When neutral gallium on the nitrogen site (next to 3 Al and 1 Ga) in AlGaN2 (P3m1, trigonal) (36-atom host supercell) is calculated with PBE+D4, the total magnetization of the cell is 2 μB and the maximum site-projected spin moment is 1.446 μB.

When Nb2TaC3 (R32, rhombohedral) is calculated with AM05, the average volume per atom is 11.4 Å3/atom.

When the (100) surface of alpha-KHF2 (film thickness 13.7 Å) is calculated with r2SCAN, the surface energy is 0.29 J m⁻².

We ran PBEsol on a sheet of Al2SSe and found that its conduction band minimum below the vacuum level is 4.07 eV.

We ran HSE06@PBE on ringwoodite (Mg2SiO4) and found that its theoretical maximum bandgap in the neighbourhood of the Fermi energy is 6.956 eV and its theoretical occupied-unoccupied gap is 6.956 eV. In the lab, Mg2SiO4 (forsterite, Pnma) shows a band gap of 8.7 eV (300 K, normal-incidence specular reflectance).

We ran MACE-MPA-0 (machine-learned potential) on a neutral titanium vacancy in TiZrHfN3 (P3m1, trigonal) (24 atoms per supercell, pure elements as reference) and found that its formation energy E_f is 3.03 eV.

We ran HSEsol on the (11-20) surface of 2H delafossite GaCuO2 (film thickness 7.4 Å) and found that its theoretical lowest direct band-gap energy E_dir is 2.127 eV. Experimentally, GaCuO2 (Pna21) has an optical gap of 1.47 eV (at an unstated temperature, by diffuse reflectance, on a powder).

When a potassium-for-cesium substitution in vacancy-ordered double perovskite Cs2TeCl6 (Fm-3m, cubic) (substitution level 1/8) is calculated with PBE, the unit-cell edge length a is 10.75 Å, the average nearest-neighbor distance at the 12-coordinate dopant site is 3.731 Å and the ΔV_atom/V_atom is -1.587 %.

When the (11-20) surface of GaAgO2 (P3m1, trigonal) (film thickness 4.6 Å) is calculated with LDA, the mean nearest-neighbor separation is 1.899 Å, the film thickness measured between the outermost atomic centers is 3.932 Å and the minimum interatomic distance is 1.762 Å.

We ran PBE on Fe2O3 (R-3c) and found that its density of states N(E) averaged over approximately EF ± 0.4 eV is 0.746 states/eV per atom, its spin polarisation in the vicinity of the Fermi level is -80.79 % and its maximum site-projected spin moment is 0.863 μB. Measurements on it find an ordered moment of 5 μB (α, corundum, for Fe, approximate, neutron diffraction).

We ran PET-OMat-S (machine-learned potential) on Sn3SiGe4 (P-43m) and found that its polycrystalline transverse sound velocity is 2.454 km/s and its θD^el is 267.8 K.

We ran PBEsol on the (11-20) surface of Al3As2Sb (P3m1, trigonal) (film thickness 6.2 Å) and found that its conduction band minimum below the vacuum level is 5.10 eV.